{"formula": "Sr2TiRuO6", "sg": "P4/mmm", "case": "+1.6% biaxial strain in the (001) plane", "xc": "GGA-PBEsol", "lattice constant a [Å]": 3.946, "lattice constant c [Å]": 7.768, "density [g/cm³]": 5.768, "mean distance to the nearest neighbour [Å]": 2.109, "shortest distance from O to its first shell of neighbours [Å]": 1.913, "longest distance from O to its first shell of neighbours [Å]": 1.973}
{"formula": "tetragonal strontium tin bromide SrSnBr4", "sg": "No. 129", "case": "pressurized to 1 GPa", "xc": "r2SCAN+rVV10", "lattice constant a [Å]": 5.541, "lattice constant c [Å]": 11.66, "density [g/cm³]": 4.880, "mean distance to the nearest neighbour [Å]": 2.928, "shortest distance from Br to its first shell of neighbours [Å]": 2.684, "longest distance from Br to its first shell of neighbours [Å]": 3.478}
{"formula": "tetragonal K2HF", "sg": "No. 123", "case": "(110)-plane biaxial strain: +1%", "xc": "GGA-PBEsol", "lattice constant a [Å]": 3.845, "lattice constant c [Å]": 5.462, "density [g/cm³]": 2.020, "mean distance to the nearest neighbour [Å]": 2.700, "shortest distance from H to its first shell of neighbours [Å]": 2.700, "longest distance from H to its first shell of neighbours [Å]": 2.738}
{"formula": "orthorhombic ordered W0.25Mo0.75S2", "sg": "No. 44", "case": "(010)-plane biaxial strain: -2%", "xc": "PBE+D3(BJ)", "lattice constant a [Å]": 3.087, "lattice constant b [Å]": 24.33, "lattice constant c [Å]": 5.347, "density [g/cm³]": 6.022, "mean distance to the nearest neighbour [Å]": 2.388, "shortest distance from S to its first shell of neighbours [Å]": 2.386}
{"formula": "orthorhombic zirconium nickel antimonide ZrNiSb", "sg": "No. 62", "xc": "GGA-PBE", "lattice constant a [Å]": 6.752, "lattice constant b [Å]": 4.187, "lattice constant c [Å]": 7.642}
{"formula": "cubic CdO (cadmium oxide)", "sg": "No. 225", "xc": "GGA-PBE", "lattice constant a [Å]": 4.783, "density [g/cm³]": 7.796, "mean distance to the nearest neighbour [Å]": 2.391, "shortest distance from Cd to another atom [Å]": 2.391, "experiment": "a = 4.7 Å, density = 8.15 g/cm³ (rock-salt)"}
{"formula": "monoclinic ordered GeSe0.25S0.75", "sg": "No. 6", "xc": "rev-vdW-DF2", "lattice constant a [Å]": 4.323, "lattice constant b [Å]": 3.736, "lattice constant c [Å]": 10.66, "density [g/cm³]": 4.491, "mean distance to the nearest neighbour [Å]": 2.471, "β of the conventional cell [°]": 90.19}
{"formula": "rhombohedral PbGeP2", "sg": "No. 160", "case": "pressurized to 6 GPa", "xc": "rev-vdW-DF2", "lattice constant a [Å]": 3.621, "lattice constant c [Å]": 24.64, "density [g/cm³]": 6.087, "mean distance to the nearest neighbour [Å]": 2.395, "shortest distance from Ge to its first shell of neighbours [Å]": 2.287, "longest distance from Ge to its first shell of neighbours [Å]": 2.343}
{"formula": "hexagonal molybdenum vanadium selenide MoVSe4", "sg": "No. 187", "xc": "rev-vdW-DF2", "lattice constant a [Å]": 3.310, "lattice constant c [Å]": 12.81, "density [g/cm³]": 6.318, "mean distance to the nearest neighbour [Å]": 2.515}
{"formula": "orthorhombic LaZn2 intermetallic", "sg": "No. 74", "case": "(001)-plane biaxial strain: -0.8%", "xc": "r²SCAN", "lattice constant a [Å]": 4.636, "lattice constant b [Å]": 7.561, "lattice constant c [Å]": 7.528, "density [g/cm³]": 6.787, "mean distance to the nearest neighbour [Å]": 2.806, "shortest distance from La to its first shell of neighbours [Å]": 3.128, "experiment": "LaZn2 (Imma): a = 4.689, b = 7.638, c = 7.593 Å (diffraction, on the paper's own axes)"}
{"formula": "tetragonal BaTiO3", "sg": "P4mm", "xc": "GGA-PBEsol", "lattice constant a [Å]": 3.959, "lattice constant c [Å]": 4.037, "density [g/cm³]": 6.119, "mean distance to the nearest neighbour [Å]": 2.089, "experiment": "a = 3.994, c = 4.038 Å (tetragonal, powder, X-ray diffraction), density = 6.017 g/cm³ (theoretical (fully dense) density)"}
{"formula": "orthorhombic barium chromium fluoride Ba3CrF10", "sg": "No. 63", "xc": "PBE+U", "lattice constant a [Å]": 11.04, "lattice constant b [Å]": 13.42, "lattice constant c [Å]": 5.958}
{"formula": "CuBS2", "sg": "R3m", "xc": "GGA-PBE", "lattice constant a [Å]": 3.425, "lattice constant c [Å]": 17.64, "density [g/cm³]": 3.848, "mean distance to the nearest neighbour [Å]": 1.982}
{"formula": "orthorhombic ordered Zr0.5Ti0.5O2", "sg": "No. 65", "xc": "LDA", "lattice constant a [Å]": 6.589, "lattice constant b [Å]": 6.650, "lattice constant c [Å]": 3.085, "density [g/cm³]": 4.989, "mean distance to the nearest neighbour [Å]": 1.969, "shortest distance from Zr to its first shell of neighbours [Å]": 2.056, "experiment": "Zr0.5Ti0.5O2 (orthorhombic, Pbcn): density = 5.15 g/cm³ (theoretical density from unit cell)"}
{"formula": "tetragonal strontium hafnium ruthenium oxide Sr2HfRuO6", "sg": "No. 127", "case": "(001)-plane biaxial strain: -1%", "xc": "r²SCAN", "lattice constant a [Å]": 5.537, "lattice constant c [Å]": 8.201, "density [g/cm³]": 7.274, "mean distance to the nearest neighbour [Å]": 2.116, "shortest distance from Ru to its first shell of neighbours [Å]": 1.960, "longest distance from Ru to its first shell of neighbours [Å]": 2.028}
{"formula": "triclinic ordered Hf0.25Zr0.75O2", "sg": "No. 1", "case": "[001] axis strained uniaxially by +1.5%", "xc": "GGA-PBE", "lattice constant a [Å]": 5.171, "lattice constant b [Å]": 5.202, "lattice constant c [Å]": 5.446, "density [g/cm³]": 6.673, "mean distance to the nearest neighbour [Å]": 2.086, "shortest distance from Hf to its first shell of neighbours [Å]": 2.042}
{"formula": "trigonal AuCuSnBi intermetallic", "sg": "No. 156", "case": "(11-20)-plane biaxial strain: -1%", "xc": "GGA-PBE", "lattice constant a [Å]": 4.426, "lattice constant c [Å]": 5.319, "density [g/cm³]": 10.71, "mean distance to the nearest neighbour [Å]": 2.723, "shortest distance from Cu to its first shell of neighbours [Å]": 2.607, "longest distance from Cu to its first shell of neighbours [Å]": 2.858}
{"formula": "β-lead(II) oxide", "sg": "No. 57", "xc": "PBE+D3(BJ)", "lattice constant a [Å]": 5.863, "lattice constant b [Å]": 5.529, "lattice constant c [Å]": 4.793, "density [g/cm³]": 9.542, "mean distance to the nearest neighbour [Å]": 2.262, "shortest distance from Pb to its first shell of neighbours [Å]": 2.262, "experiment": "a = 5.489, b = 5.891, c = 4.775 Å (diffraction, on the paper's own axes), density = 9.6 g/cm³ (β, orthorhombic (massicot))"}
{"formula": "trigonal MoReS3Se", "sg": "No. 156", "case": "(0001)-plane biaxial strain: +1.5%", "xc": "PBE+D3(BJ)", "lattice constant a [Å]": 3.182, "lattice constant c [Å]": 12.20, "density [g/cm³]": 7.099, "mean distance to the nearest neighbour [Å]": 2.422, "shortest distance from Re to its first shell of neighbours [Å]": 2.367, "longest distance from Re to its first shell of neighbours [Å]": 2.578}
{"formula": "CdZn4Se5", "sg": "R3m", "xc": "GGA-PBEsol", "lattice constant a [Å]": 4.044, "lattice constant c [Å]": 49.87, "density [g/cm³]": 5.423, "mean distance to the nearest neighbour [Å]": 2.457}
{"formula": "monoclinic AgCu5Sn2 intermetallic", "sg": "No. 6", "case": "(100)-plane biaxial strain: +3%", "xc": "GGA-PBEsol", "lattice constant a [Å]": 7.101, "lattice constant b [Å]": 4.432, "lattice constant c [Å]": 7.702, "density [g/cm³]": 9.173, "mean distance to the nearest neighbour [Å]": 2.613, "shortest distance from Sn to its first shell of neighbours [Å]": 2.638}
{"formula": "trigonal ordered Mg0.25Zn0.75O", "sg": "No. 156", "case": "(0001)-plane biaxial strain: +1.2%", "xc": "GGA-PBE", "lattice constant a [Å]": 3.332, "lattice constant c [Å]": 10.40, "density [g/cm³]": 4.725, "mean distance to the nearest neighbour [Å]": 2.009, "shortest distance from Mg to its first shell of neighbours [Å]": 1.998, "longest distance from Mg to its first shell of neighbours [Å]": 2.005}
{"formula": "Al6Sb5As", "sg": "Pm", "case": "+1.5% uniaxial strain along [100]", "xc": "GGA-PBEsol", "lattice constant a [Å]": 7.565, "lattice constant b [Å]": 4.288, "lattice constant c [Å]": 10.50, "density [g/cm³]": 4.121, "mean distance to the nearest neighbour [Å]": 2.608, "shortest distance from Al to its first shell of neighbours [Å]": 2.487}
{"formula": "orthorhombic ruthenium iridium niobium oxide RuIr2NbO8", "sg": "No. 35", "xc": "GGA-PBE", "lattice constant a [Å]": 6.505, "lattice constant b [Å]": 6.626, "lattice constant c [Å]": 6.226, "density [g/cm³]": 8.743, "mean distance to the nearest neighbour [Å]": 1.992, "shortest distance from Ru to its first shell of neighbours [Å]": 1.979}
{"formula": "rhombohedral Eu2Mn12Co5 intermetallic", "sg": "No. 166", "xc": "PBE+U", "lattice constant a [Å]": 8.708, "lattice constant c [Å]": 11.92}
{"formula": "hexagonal GST-147", "sg": "No. 164", "case": "[0001] axis strained uniaxially by -0.5%", "xc": "rev-vdW-DF2", "lattice constant a [Å]": 4.315, "lattice constant c [Å]": 23.50, "density [g/cm³]": 6.364, "mean distance to the nearest neighbour [Å]": 3.033, "shortest distance from Sb to its first shell of neighbours [Å]": 3.025, "longest distance from Sb to its first shell of neighbours [Å]": 3.193, "experiment": "unstrained GeSb4Te7 (hexagonal layered 12-layer stack, P-3m1): a = 4.24, c = 23.8 Å (powder X-ray diffraction); unstrained GeSb4Te7 (trigonal, P-3m1): density = 6.503 g/cm³ (calculated from lattice parameters)"}
{"formula": "orthorhombic strontium calcium iron germanide Sr2Ca2Fe4Ge3", "sg": "No. 63", "xc": "GGA-PBE", "lattice constant a [Å]": 4.314, "lattice constant b [Å]": 10.95, "lattice constant c [Å]": 20.18}
{"formula": "In6GaBN8", "sg": "P-42m", "xc": "GGA-PBEsol", "lattice constant a [Å]": 4.744, "lattice constant c [Å]": 9.503, "density [g/cm³]": 6.845, "mean distance to the nearest neighbour [Å]": 1.935}
{"formula": "skutterudite rhodium triantimonide", "xc": "GGA-PBE", "lattice constant a [Å]": 9.375, "density [g/cm³]": 7.549, "mean distance to the nearest neighbour [Å]": 2.645, "experiment": "a = 9.232 Å (skutterudite, 298 K), density = 7.9 g/cm³ (skutterudite, 298 K, X-ray density)"}
{"formula": "trigonal titanium tin selenide TiSnSe4", "sg": "No. 156", "case": "P3m1 chemical order, 0% hetero-pairs", "xc": "rVV10", "lattice constant a [Å]": 3.767, "lattice constant c [Å]": 12.28, "density [g/cm³]": 5.306, "mean distance to the nearest neighbour [Å]": 2.681}
{"formula": "tetragonal LiBGeO4", "sg": "No. 82", "xc": "r²SCAN", "lattice constant a [Å]": 4.496, "lattice constant c [Å]": 6.908, "density [g/cm³]": 3.671, "mean distance to the nearest neighbour [Å]": 1.587, "experiment": "a = 4.508 Å (powder XRD)"}
{"formula": "tetragonal potassium cobalt oxide KCoO2", "sg": "No. 82", "xc": "GGA-PBE", "lattice constant a [Å]": 5.764, "lattice constant c [Å]": 7.277, "density [g/cm³]": 3.572, "mean distance to the nearest neighbour [Å]": 2.073, "experiment": "KCoO2 (tetragonal, P4/nmm): density = 3.65 g/cm³ (powder, directly measured, not X-ray density)"}